DFT results

Crystal & Space group & Case & Theory & Atomic volume [Å3/atom] & experiment \\
\hline
Sn$_2$Si$_2$CGe$_3$ & Amm2, #38 & -3% [001] uniaxial strain & DFT-PBEsol & 21 & - \\
L12 Ni$_3$Fe & - & - & DFT-HSE06 & 11 & volume = 11.14 Å³/atom (diffraction) \\
Ba$_3$PtO$_4$ & I4/mmm, #139 & - & r2SCAN+SOC & 18 & - \\
NbTi$_3$C$_2$Si$_2$ & Pmm2, #25 & - & DFT-PBEsol & 13 & - \\
Li2TeIBr5 & Cm & -2% uniaxial strain along [100] & PET-OMat-S+D3(BJ) (machine-learned potential) & 28 & - \\
Ta4SbAs7 & P1 & - & PET-MAD-S 1.6 (machine-learned potential) & 19 & - \\
Ti$_3$Sn & P4/mmm, #123 & - & DFT-r2SCAN & 18 & - \\
Y4Au3Li & P4/mmm & -1.2% biaxial strain in the (001) plane & DFT-r2SCAN & 23 & - \\